{"compound": "AgTaO3", "space_group": "R-3c", "method": "r2SCANh", "mean atomic volume [Å³ per atom]": 12.0, "expt.": "AgTaO3 (R3c): volume = 12.10 Å³/atom (diffraction)"}
{"compound": "K3SbS4 (potassium thioantimonate)", "space_group": "I-43m", "method": "r2SCAN", "ε_∞ (r2SCAN)": 3.70}